Computed values

MoSe2 (space group P31m) | HSE06 hybrid DFT | calculated band gap Eg: 1.0 eV [experiment: MoSe2 (P63/mmc): band gap 1.09 eV (indirect, bulk)]
TeO₂ (space group Fdd2) | HSE06 hybrid DFT | calculated band gap Eg: 4.5 eV [experiment: TeO2 (α, P41212): optical gap 3.75 eV]
Sc₂WAlC₂ (space group P6₃/mmc) | r2SCAN meta-GGA | calculated band gap Eg: 0.0 eV
LiGeS (space group R-3m) | HSE06 hybrid DFT | calculated band gap Eg: 0.6 eV
β-HfNI | HSE06+D3 | calculated band gap Eg: 1.7 eV
K₆HfTi₂O₉ (space group Amm2) | r2SCAN meta-GGA | calculated band gap Eg: 4.1 eV
ZrNiBe₄ (space group P-6m2) | DFT (PBEsol) | calculated band gap Eg: 0.0 eV
LuTa₂B₆ (space group P6/mmm) | r2SCAN meta-GGA | calculated band gap Eg: 0.0 eV
MoTe₂ (space group C2/m) | DFT (PBEsol) | calculated band gap Eg: 0.0 eV [experiment: MoTe2 (2H, P63/mmc): band gap 0.88 eV (300 K, infrared measurement at ambient conditions)]
CuAlSeS (space group Pmm2) | HSE06 hybrid DFT | calculated band gap Eg: 2.2 eV
Hg₂SnCl₆ (space group P-1) | r2SCAN meta-GGA | calculated band gap Eg: 2.5 eV
K2AlNbO5 (space group P63/mmc) | r2SCAN meta-GGA | calculated band gap Eg: 3.0 eV
SrAg2GeSe4 (space group I222) | r2SCAN+rVV10 | calculated band gap Eg: 0.2 eV
Ac₂SnTe₄Se₃ (space group Cmcm) | r2SCAN+rVV10 | calculated band gap Eg: 0.0 eV
Sr₆MgH₁₂Br₂ (space group P-3) | r2SCAN meta-GGA | calculated band gap Eg: 3.9 eV
Pd2PtAg (space group Cmmm) | r2SCAN meta-GGA | calculated band gap Eg: 0.0 eV
MgZnPI (space group Pna2₁) | DD-r2SCANH with spin-orbit coupling | calculated band gap Eg: 4.4 eV
HfO₂ (space group Pnma) | HSE06 hybrid DFT | calculated band gap Eg: 6.3 eV [experiment: HfO2 (P21/c): band gap 5.9 eV]
Ca2SBr2 (space group P-3m1) | DD-RSH-CAM with spin-orbit coupling | calculated band gap Eg: 5.8 eV
LiPCl6 (space group R-3) | r2SCAN meta-GGA | calculated band gap Eg: 2.3 eV
SrBeF₄ (space group P2₁/c) | DD-r2SCANH with spin-orbit coupling | calculated band gap Eg: 13.8 eV
Zr₆IrBi₂ (space group P-62m) | r2SCAN meta-GGA | calculated band gap Eg: 0.0 eV
Rb₄Be₃P₃Br (space group P-6m2) | r2SCAN+rVV10 | calculated band gap Eg: 1.9 eV
NH₄Br (space group P-43m) | HSE06 hybrid DFT | calculated band gap Eg: 5.4 eV